CdZn₂S₃ [I-4m2, tetragonal] ((001) biaxial strain, ε = +1.5%) was studied in Stillinger-Weber (force field), where its strain energy E_s equals 3.713 meV atom⁻¹ and its mean in-plane stress σ_∥ (positive = tensile) equals 1.843 GPa.

Cu₃AsSe₄ [P-43m, cubic] (under an applied pressure of 0.5 GPa) was studied in LAK, where its computed bandgap equals 0.0 eV. Measurements on Cu3AsSe4 (I-42m) at ambient pressure find a band gap of 0.88 eV (298 K).

Within vdW-DF2, CsBiS₂ [R-3m, rhombohedral] is found to have an E_form of -1.1 eV per atom.

Within DFT (LDA), Ti2Ru3Al [P4/mmm] (+3.6% biaxial strain in the (001) plane, other dimensions held) (remark: doubtful) is found to have a N(E) within ~0.2 eV of E_F of 0.511 states/eV per atom.

Within DFT-r2SCAN, Mg₂Cd₂Zn₂Te₅Se [C2, monoclinic] is found to have an E_form of -0.8 eV per atom.

V3WSi2 [Fmm2] was studied in HSE12s, where its N(E) within ~0.2 eV of E_F equals 0.413 states/eV per atom.

Within DFT-HSE06, Hg₂Zn₄S₅Se [R3m, rhombohedral] ((0001) biaxial strain, ε = +1%) is found to have a lowest ω_opt(Γ) (< 0 if imaginary) of 23.75 cm^-1.

Ta₂W₃Ti₄ [P-3m1, trigonal] was studied in DFT-r2SCAN, where its V/N equals 17 Å³ per atom.

ScOCl [Pmmn] was studied in rev-vdW-DF2, where its lowest ω_opt(Γ) (< 0 if imaginary) equals 77.72 cm^-1, its lattice thermal conductivity (κ_xx + κ_yy + κ_zz)/3 at 300 K equals 9.275 W/(m K) and its average κ_L at 300 K (isotopically pure) equals 9.388 W/(m K).

Within DFT-PBEsol, CdPbGeO₄ [Pmc2₁, orthorhombic] is found to have a computed bandgap of 0.0 eV.

Within DFT-HSE06, calcium tungsten oxide [I4₁/a, tetragonal] (-3% uniaxial strain parallel to [001]) (remark: without LO-TO splitting) is found to have an ω_max(Γ) of 950 cm^-1. Experimentally, unstrained CaWO4 (scheelite, I41/a) has a highest zone-centre phonon of 912 cm⁻¹ (quoted from earlier observation).

Within DFT-HSE06, AgAl₂S₃I [Cm, monoclinic] (with the lattice vectors of AgGa₂S₃I) is found to have a lowest ω_opt(Γ) (< 0 if imaginary) of 30.21 cm^-1.

Within rVV10, Ti₂V₃S₄Se₆ [P3m1, trigonal] (remark: without LO-TO splitting) is found to have an ω_max(Γ) of 371 cm^-1.

Mg₃S₂Se [Immm, orthorhombic] was studied in PET-OMAD-S (machine-learned potential), where its lattice thermal conductivity (κ_xx + κ_yy + κ_zz)/3 at 300 K equals 6.455 W/(m K) and its average κ_L at 300 K (isotopically pure) equals 6.578 W/(m K).

silicon carbide [P3m1, trigonal] ((11-20) biaxial strain, ε = +3%) was studied in PET-OMAD-S (machine-learned potential), where its V/N equals 11 Å³ per atom. As measured, unstrained SiC (R3m) has a volume of 10.33 Å³/atom (diffraction).

La₄Sc₂O₉ [P-3m1, trigonal] (with the lattice vectors of La₄Y₂O₉) was studied in DFT-HSE06, where its average nearest-neighbour interatomic distance equals 2.300 Å and its ⟨d_NN⟩ (Sc site, 4-fold coordination) equals 2.191 Å.

Ti₄PdAg₃ [P4/mmm, tetragonal] was studied in DFT-PBEsol, where its bulk elastic modulus equals 138 GPa.

Within DFT-r2SCAN, trinickel aluminide [Fm-3m, cubic] is found to have a V/N of 11 Å³ per atom.

Within DFT (LDA), HfGa₂ [Cmcm, orthorhombic] is found to have a V/N of 17 Å³ per atom. In experiments on HfGa2 (I41/amd), the volume is 17.36 Å³/atom (diffraction).

Li3Nb3FeOs2Sn3 [Imm2] was studied in DFT-r2SCAN, where its E_form equals -0.3 eV per atom.

Within DFT (LDA), Ca₂AuP [Fm-3m, cubic] (remark: without LO-TO splitting) is found to have an ω_max(Γ) of 207 cm^-1.

Within SCAN+rVV10, In2TlAl2Sb5 [Imm2] is found to have an E_form of -0.1 eV per atom.

Within HSE06+D3, PNO₂F₆ [C2/m, monoclinic] (under an applied pressure of 3 GPa) (remark: without LO-TO splitting) is found to have an ω_max(Γ) of 2603 cm^-1.

Cu₇Si [Fm-3m, cubic] (+1% uniaxial strain parallel to [110]) was studied in DFT (LDA), where its N(E) within ~0.2 eV of E_F equals 0.265 states/eV per atom, its strain energy E_s equals 0.645 meV atom⁻¹ and its tension-positive uniaxial stress equals 1.803 GPa.